DFT results

With r²SCAN+D3(BJ)-ATM, we obtain for Rb2NbSeCl5 [I4mm] a ΔEf of -1.83 eV per atom.

Calculations on MnS [I-4m2] with PET-OMat-S (machine-learned potential) (remark: doubtful) yield a V/N of 22.6 Å³ per atom. As measured, MnS (F-43m) has a volume of 21.95 Å³/atom (diffraction).

With DFT (LDA), we obtain for cubic Ba2IrNiO6 [Fm-3m, #225] (remark: doubtful: it includes the strain energy of another functional's geometry) a ΔEf of -2.06 eV per atom.

Calculations on TaV3Pd4 [I4mm] with RPA@r²SCAN yield an excess enthalpy over a mechanical mixture of P4/nmm TaPd and P4/nmm VPd of -11.29 meV/atom.